Q: What does DFT-r2SCAN give for Fe<sub>2</sub>O<sub>7</sub>Sr<sub>3</sub> (#139)?
A: The shear modulus is 81 GPa and the Young's modulus is 205 GPa.

Task: estimate the r2SCAN+DMFT at 600 K, paramagnetic result for Cu<sub>3</sub>Hf<sub>4</sub>O<sub>12</sub>Sr (#204) (double counting: following, bands: r2scan, kelvin: 600).
Answer: paramagnet's largest lasting local moment along one axis by DMFT 0.84 μB and largest instantaneous local moment along one axis by DMFT 0.93 μB

Task: estimate the DFT-r2SCAN result for Ge<sub>2</sub>Hf<sub>3</sub> (#127).
Answer: volume 18.8 Å³/atom

Task: estimate the DFT-r2SCAN result for Al<sub>4</sub>Li<sub>3</sub>Rh (#229).
Answer: net magnetic moment 0.00 μB/atom

Q: What does r2SCAN+rVV10 give for cotunnite-type CaH<sub>2</sub>?
A: The shear modulus is 36 GPa and the Young's modulus is 88 GPa.

Q: What does DFT-r2SCAN give for Mn<sub>2</sub>P<sub>2</sub>PdV (#26)?
A: The bulk modulus is 105 GPa.

Task: estimate the derived from VASP (r2SCAN) and from the RPA on formation and cohesion (on r2SCAN's orbitals) result for SrCa3Ru4O12 (Pm).
Answer: excess of the RPA's formation energy over the functional's 0.12 eV per atom

Q: What does DFT-r2SCAN give for InNbO<sub>3</sub> (#148)?
A: The density is 4.81 g/cm³, the energy above competing phases is 60 meV/atom and the cohesive energy is 5.75 eV/atom.

Task: estimate the DFT-HSE06 result for Cu2SiSeS2 (Imm2).
Answer: calculated band gap 1.27 eV

Task: estimate the DFT-r2SCAN result for AsRuTi (#46).
Answer: density 8.36 g/cm³, energy above competing phases 19 meV/atom, cohesive energy 5.40 eV/atom and states at Fermi level 0.50 per eV per atom

Task: estimate the r2SCAN+rVV10 result for beta-H<sub>2</sub>O<sub>4</sub>U.
Answer: calculated band gap 2.92 eV

Q: What does DFT-r2SCAN give for Co<sub>2</sub>H<sub>6</sub>La (#65)?
A: The formation energy is -0.36 eV/atom.

Task: estimate the r2SCAN+U result for CuLa<sub>3</sub>O<sub>6</sub> (#10).
Answer: density 6.43 g/cm³ and energy above competing phases 8 meV/atom

Q: What does DFT-r2SCAN give for Mg<sub>3</sub>SSe<sub>2</sub> (#164)?
A: The volume is 19.5 Å³/atom.

Task: estimate the AFQMC on cohesion (with the RPA's size correction) result for chalcopyrite-type P<sub>2</sub>SnZn.
Answer: cohesive energy by AFQMC 3.222 eV per atom and share of the cohesive energy that comes from correlation 53 %

Task: estimate the DFT-r2SCAN result for a (1 1 1)-oriented spinel GeNi<sub>2</sub>O<sub>4</sub> surface.
Answer: surface energy 1.92 J/m2

Q: What does DFT-r2SCAN give for HgGa4P4Se (R3m)?
A: The calculated band gap is 1.20 eV.

Task: estimate the r2SCANh result for ScInTe3 (C2/m).
Answer: calculated band gap 0.95 eV

Task: estimate the r2SCAN+rVV10 result for BaIn<sub>2</sub>Te<sub>4</sub> (#66).
Answer: shear modulus 14 GPa and Young's modulus 36 GPa

Task: estimate the r2SCAN+DMFT at 600 K with a fixed double counting, paramagnetic result for GeMgMn (#129).
Answer: paramagnet's gap by DMFT 0.0 eV and lasting local moment by DMFT 2.75 μB

Q: What does r2SCAN+rVV10 give for a (0 2 1)-oriented AgKSe<sub>2</sub> surface (#47)?
A: The surface energy is 0.32 J/m2.

Task: estimate the r2SCAN+rVV10 result for Sb2TeI (R-3m).
Answer: formation energy -0.18 eV/atom

Q: What does r2SCAN+rVV10 give for Bi<sub>2</sub>Ca<sub>3</sub>O (#63)?
A: The density is 5.83 g/cm³, the energy above competing phases is 38 meV/atom, the cohesive energy is 4.12 eV/atom and the states at Fermi level is 0.13 per eV per atom.

Q: What does DFT-r2SCAN give for a (1 0 0)-oriented BiFNb<sub>2</sub>O<sub>6</sub> surface (#74) (remark: perhaps lowered by a distortion)?
A: The surface energy is 0.70 J/m2.

Q: What does DFT-r2SCAN give for Co<sub>2</sub>GeP (#14)?
A: The shear modulus is 119 GPa and the Young's modulus is 295 GPa.

Task: estimate the DFT-r2SCAN result for Se<sub>4</sub>Ti<sub>3</sub> (#176).
Answer: formation energy -1.37 eV/atom

Q: What does DFT-HSE06 give for As1 Cl1 F8 O1 (#33)?
A: The calculated band gap is 5.83 eV.

As measured, Fe2MnO4 (Fd-3m) has a band gap of 1.5 eV (nanostructure, 6 nm, diffuse reflectance).
Task: estimate the r2SCANh result for jacobsite (Fe<sub>2</sub>MnO<sub>4</sub>).
Answer: band gap by r2SCANh 1.19 eV and excess of the least direct gap over the band gap by r2SCANh 0.00 eV

Task: estimate the r2SCAN+U+rVV10 result for a (10-12)-oriented O<sub>6</sub>SnTi<sub>2</sub> surface (#162).
Answer: surface energy 1.29 J/m2

Task: estimate the DFT-r2SCAN result for Cu3Se2 (P-421m).
Answer: bulk modulus 83 GPa

In the lab, CaFeO3 (Pnma) shows an ordered moment of 3.5 μB (for Fe, the larger of two Fe moments, in a spiral model, at 15 K, by neutron diffraction, on a powder).
Task: estimate the DFT-r2SCAN result for perovskite CaFeO<sub>3</sub> (#62) (remark: the magnetic order is undecided).
Answer: largest atomic moment 3.43 μB, magnetisation 0.00 T, size of the spin polarisation at Fermi level 0.00 % and lead of parallel spins over the best other order -2 meV per magnetic atom

Q: What does r2SCAN+rVV10 give for a (10-17)-oriented I<sub>6</sub>KNa<sub>2</sub>Sc surface (#146) (remark: perhaps lowered by a distortion)?
A: The surface energy is 0.20 J/m2.